Formula; Space group; Case; Functional; Theoretical energy gap [eV]; measured
Ag8SF6; R-3; -; DFT (r2SCAN); 0.32; -
Ag2CdGeS4; I-4; -; SCAN; 1.18; Ag2CdGeS4 (orthorhombic): band gap = 2.32 eV
RhSc3S6; R-3; -; hybrid DFT (HSE06); 1.49; -
ScPO4; P21/c; on the lattice of ScSbO4; DSH; 4.84; unstrained ScPO4 (I41/amd): band gap = 7.2 eV
Ru2Pt3Ag; P4/mmm; -; MS2; 0.00; -
Fe2CuAl3; P4/mmm; -; DFT (r2SCAN); 0.00; -
BGa4P4Sb; R3m; -; DFT-LDA; 0.00; -
ordered In0.8Ga0.2As0.6Sb0.4; R3m; +1.5% biaxial strain in the (11-20) plane; DFT-LDA; 0.00; -
RuCo2Ag; P3m1; at 6 GPa; OFR2; 0.00; -
SrInClBr2; P21/m; +1.2% biaxial strain in the (001) plane; hybrid DFT (HSE06); 3.73; -
ordered Zr0.5Ti0.5Ni3; Cmmm; -; hybrid DFT (HSE06); 0.00; -
Ag2CdSiS4; Pmn21; +2.4% biaxial strain in the (010) plane; DFT (r2SCAN); 1.45; unstrained Ag2CdSiS4 (Pmn21): band gap = 2.56 eV (powder, diffuse reflectance)